{"compound": "rocksalt strontium oxide", "system": "+2.4% shear, axes [001] and [110]", "experiment": "unstrained SrO (Fm-3m): highest zone-centre phonon = 227 cm⁻¹ (infrared dielectric response)", "method": "WC", "remark": "without LO-TO splitting", "highest zone-center phonon frequency [cm⁻¹]": 222}
{"compound": "Ti₃Ta₃Ge₂Si", "space_group": "P-62m", "system": "at the lattice parameters of Zr₃Ti₃Ge₂Si", "method": "PBEsol", "remark": "doubtful", "resistivity at 300 K [μΩ cm]": 187.3}
{"compound": "BiNiHf", "space_group": "F-43m", "system": "under biaxial strain of +1.5% in the (110) plane", "method": "PBEsol", "density of states within about 0.2 eV of the Fermi level [states/eV per atom]": 0.596, "mean Fermi velocity [10⁵ m/s]": 4.722, "energy relative to the unstrained cell [meV/atom]": 4.365, "mean in-plane stress, positive in tension [GPa]": 2.278}
{"compound": "Co₂Ru₃Ta", "space_group": "P-6m2", "method": "rMS-RPBEl", "net magnetic moment [μB per atom]": 0.43}
{"compound": "InScY₂N₄", "space_group": "Cmmm", "system": "external pressure of 4 GPa", "method": "r2SCAN", "theoretical smallest direct gap [eV]": 1.246}
{"compound": "Au₃YP", "space_group": "P4mm", "method": "rSCAN", "theoretical band gap [eV]": 0.00}
{"compound": "Mg2CdZn2Te5", "space_group": "I-4m2", "method": "HSE06", "theoretical band gap [eV]": 2.24}
{"compound": "CdZnSSe", "space_group": "Cm", "system": "external pressure of 1.5 GPa", "method": "PET-OMat-S+D3(BJ) (machine-learned potential)", "volume [Å³ per atom]": 23.3}
{"compound": "RuNiSi2", "space_group": "Cm", "method": "PBEsol", "remark": "without LO-TO splitting", "highest zone-center phonon frequency [cm⁻¹]": 442}
{"compound": "Au₂TiHf", "space_group": "P4mm", "system": "under biaxial strain of -0.75% in the (001) plane", "method": "LDA", "volume [Å³ per atom]": 17.0}
{"compound": "CdMgSe₂", "space_group": "P-4m2", "system": "(100) plane strained biaxially by +1.5%, remaining dimensions unchanged", "method": "r2SCAN", "remark": "without LO-TO splitting", "highest zone-center phonon frequency [cm⁻¹]": 306}
{"compound": "GaZnLa", "space_group": "Ima2", "method": "MACE-MPA-0 (machine-learned potential)", "lowest optical phonon at the zone centre (negative if imaginary) [cm⁻¹]": 47.49}
{"compound": "Ac₄N₂Te₃", "space_group": "C2/m", "method": "HSE06", "lowest optical phonon at the zone centre (negative if imaginary) [cm⁻¹]": 48.26}
{"compound": "Pt3Cd", "space_group": "Cmmm", "system": "on the lattice of Pt3In", "method": "r2SCAN", "density of states within about 0.2 eV of the Fermi level [states/eV per atom]": 0.728, "mean Fermi velocity [10⁵ m/s]": 4.629, "Drude plasma energy (mean over directions) [eV]": 6.411, "resistivity times mean free path, ρλ (mean over directions) [10⁻¹⁶ Ω m²]": 7.868}
{"compound": "MnPd2Pb", "space_group": "Fm-3m", "system": "+2.4% biaxial strain in the (001) plane, other dimensions held", "method": "r2SCAN+SOC", "theoretical band gap [eV]": 0.00}
{"compound": "Ru₂Ta₃Nb", "space_group": "Amm2", "method": "r2SCAN", "mean distance from Ru to its 8 nearest neighbours [Å]": 2.761}
{"compound": "TiZrTe₄", "space_group": "P2/m", "system": "uniaxial strain ∥ [001]: -1%", "method": "rVV10", "lowest optical phonon at the zone centre (negative if imaginary) [cm⁻¹]": 68.94}
{"compound": "thallium(I) nitrate (TlNO₃)", "space_group": "R3m", "method": "TASK", "remark": "doubtful", "mean electron effective mass [electron masses]": 2.58}
{"compound": "AuKSi₂", "space_group": "P4/mmm", "method": "optPBE-vdW", "remark": "without LO-TO splitting", "highest zone-center phonon frequency [cm⁻¹]": 690}
{"compound": "HgAg₂GeS₂Se₂", "space_group": "Fmm2", "method": "PBEsol", "formation energy [eV per atom]": -0.20}
{"compound": "AgTiF₆", "space_group": "P-1", "system": "under biaxial strain of +1.5% in the (001) plane", "method": "HSE06", "largest spin moment on one atom [μB]": 0.712}
{"compound": "TiPt4Al", "space_group": "Cmmm", "system": "+1% biaxial strain in the (001) plane", "method": "r2SCAN", "volume [Å³ per atom]": 15.1}
{"compound": "germanium disulfide (GeS₂)", "space_group": "I-42d", "system": "external pressure of 2 GPa", "method": "r2SCAN", "remark": "without LO-TO splitting", "highest zone-center phonon frequency [cm⁻¹]": 413}
{"compound": "SnMg₄Sb", "space_group": "P4/mmm", "method": "HISS+SOC", "volume [Å³ per atom]": 26.2}